Within PBEsol, Cd2Al3InO8 [R-3m] is found to have a mean electronic relative permittivity of 4.163, a long-wavelength refractive index (mean over directions) of 2.040 and a birefringence (extraordinary less ordinary index) of 0.128. Within PBEsol, Ba2SnOS3 [Immm] (remark: doubtful) is found to have a mean electronic relative permittivity of 6.625 and a long-wavelength refractive index (mean over directions) of 2.574. Within PBEsol, AlAg2BTe4 [I-4, #82] (remark: doubtful) is found to have a mean electronic relative permittivity of 10.50 and a long-wavelength refractive index (mean over directions) of 3.240. Ga2S2Te [I41md, #109] was studied in N12, where its mean electronic relative permittivity equals 6.084, its long-wavelength refractive index (mean over directions) equals 2.467 and its birefringence (extraordinary less ordinary index) equals -0.103. Within HLE16, SrB2PtO6 [R-3, #148] is found to have a mean electronic relative permittivity of 4.419, a long-wavelength refractive index (mean over directions) of 2.102 and a birefringence (extraordinary less ordinary index) of -0.551. Within PBEsol, LiNbO3-type SnZnO3 [R3c, #161] (+1% biaxial strain in the (11-20) plane) (remark: doubtful) is found to have a mean electronic relative permittivity of 5.014 and a long-wavelength refractive index (mean over directions) of 2.239. cubic AlLaO3 [Pm-3m, #221] was studied in r2SCAN, where its mean electronic relative permittivity equals 4.451, its long-wavelength refractive index (mean over directions) equals 2.110 and its birefringence (extraordinary less ordinary index) equals 0.000. When AlLaO3 (perovskite, R-3c) is measured, the electronic permittivity is 4.51 (single crystal, FTIR reflectivity with factorized TO-LO fit). When AlLaO3 (phase not stated) is measured, the refractive index is 4.98 (at 299792 nm, at 1 THz). Be2Li2PAs [P4mm, #99] was studied in AK13, where its mean electronic relative permittivity equals 7.224 and its long-wavelength refractive index (mean over directions) equals 2.688. Within r²SCAN+D4, CaCdHgF6 [Imm2] is found to have a mean electronic relative permittivity of 2.689 and a long-wavelength refractive index (mean over directions) of 1.640. ZrSrO3 [C2/m, #12] was studied in r2SCAN, where its mean electronic relative permittivity equals 3.749 and its long-wavelength refractive index (mean over directions) equals 1.936. LiO2Cl [Cmcm, #63] was studied in r2SCAN, where its mean electronic relative permittivity equals 2.555 and its long-wavelength refractive index (mean over directions) equals 1.598. Within r2SCAN, Sn2CaSe3 [Immm, #71] (remark: doubtful) is found to have a mean electronic relative permittivity of 15.80 and a long-wavelength refractive index (mean over directions) of 3.975.